| crystal | symmetry | system | measured | method | remark | computed band gap [eV] |
|---|---|---|---|---|---|---|
| Pb2InTaO6 | Pmm2 | - | - | HSE06 hybrid DFT | - | 3.63 |
| Cs2HgO2 | I4/mmm, no. 139 | -2% biaxial strain in the (001) plane | - | PBE0@PBE | - | 4.28 |
| Cd2Mg2S3Se | Cmmm, no. 65 | -2% biaxial strain in the (010) plane | - | DFT (PBEsol) | - | 0.00 |
| Ba2O6SnTi | Fm-3m, no. 225 | -0.8% biaxial strain in the (001) plane | - | PBE0 | - | 5.44 |
| ScTaO4 | Cmc21 | - | - | DFT (PBE) | - | 3.46 |
| monoclinic indium monoselenide | C2/m, no. 12 | +2.25% biaxial strain in the (010) plane, other dimensions held | unstrained InSe (phase not stated): band gap = 1.2 eV (direct, bulk) | DFT-LDA | - | 0.36 |
| CrAsS4 | - | sheet, +0.75% biaxial strain in its plane | - | r2SCAN meta-GGA | not the ground state | 0.80 |
| AsF8Ta | Cmmm, no. 65 | - | - | optB88-vdW | - | 2.81 |
| Mo2S3Te | P3m1, no. 156 | -4.5% biaxial strain in the (0001) plane, other dimensions held | - | HSE06@PBE | - | 0.98 |
| GaN4Sc2Y | R-3m, no. 166 | R-3m order with 20% unlike pairs | - | DFT (PBE) | - | 0.49 |
| AgAlB4C4 | P2/m, no. 10 | - | - | DFT (PBE) | doubtful: the k-points may have missed a band edge, or a crossing of bands | 0.18 |
| F2H2LiLu | R3m, no. 160 | at 8 GPa | - | PBE0@PBE | - | 5.86 |
| Pt2GeSi2 | I4/mmm | - | - | r2SCAN meta-GGA | - | 0.00 |
| pyrite-type nickel disulfide | Pa-3, no. 205 | +2% biaxial strain in the (001) plane | unstrained NiS2 (cubic pyrite, Pa-3): band gap = 0.3 eV (300 K, optical studies) | WC | - | 0.00 |
| AlN (aluminum nitride) | F-43m, no. 216 | +2% biaxial strain in the (111) plane, other dimensions held | unstrained AlN (zinc blende, F-43m): band gap = 5.34 eV (indirect) | HSE06 hybrid DFT | - | 4.44 |
| GeNi6Si | P4/mmm, no. 123 | +1% uniaxial strain along [001] | - | DFT (PBE) | - | 0.00 |
| CdMgO4Sn2 | Pm, no. 6 | on the lattice of MgCdZn2O4 | - | r2SCAN meta-GGA | - | 0.00 |
| Ti4HgPbC2 | P-6m2 | +1% biaxial strain in the (11-20) plane | - | r²SCAN+rVV10 | - | 0.00 |
| InPPt5 | P4/mmm, no. 123 | - | - | PW91 | - | 0.00 |
| Ba2O9SrTi3 | P3m1, no. 156 | +1.5% biaxial strain in the (001) plane, other dimensions held | - | DFT (PBE) | doubtful: the cells may differ in a second way, such as a distortion that only some of them made, so their differences needn't come from the stated change | 2.55 |
| La2Na2O10Si3 | I4/mmm, no. 139 | - | - | B3LYP | - | 4.83 |
| Ru3Si2Th | P6/mmm, no. 191 | +2% biaxial strain in the (11-20) plane | - | r2SCAN meta-GGA | - | 0.00 |
| Al2GaSb3 | Cm, no. 8 | Cm order | - | DFT-LDA | - | 0.41 |
| BaSrTi2O6 | P4/mmm | P4/mmm order with 33% unlike pairs | Ba0.5Sr0.5TiO3 (alloy, Pm-3m): optical gap = 3.05 eV (film, spin-coated at 5500 rpm on Si, annealed at 850 C, Tauc plot from reflectance) | HSE03 | doubtful: the cells may differ in a second way, such as a distortion that only some of them made, so their differences needn't come from the stated change | 2.92 |
| Al3Ga3In2N8 | Pm, no. 6 | -0.5% biaxial strain in the (100) plane | - | PBE0@PBE | - | 3.33 |
| Sb2Se3 | Pnma | - | band gap = 1.2 eV (300 K) | PBE+D3(BJ) | - | 0.77 |
| GeN2OSi | Cc, no. 9 | - | - | DFT (PBEsol) | - | 3.83 |
| AlBi2Cl2Nb | P2/m, no. 10 | - | - | rev-vdW-DF2 | - | 0.00 |
| TaO2F (tantalum dioxyfluoride) | P42/mmc, no. 131 | +3% biaxial strain in the (001) plane | unstrained TaO2F (Pm-3m): optical gap = 4.1 eV (powder, diffuse reflectance) | DFT (PBE) | - | 1.97 |
| ScN (scandium nitride) | F-43m, no. 216 | on the lattice of InN | unstrained ScN (Fm-3m): band gap = 0.9 eV | B3LYP | - | 3.99 |
| HfO2 (hafnium oxide) | P42/nmc, no. 137 | +1.5% biaxial strain in the (001) plane | unstrained HfO2 (phase not stated): band gap = 5.5 eV (approximate) | HSE06@PBE | - | 6.30 |
| Au3Ga3S2Se4 | - | two-dimensional (2D) nanosheet | - | DFT (PBEsol) | - | 0.00 |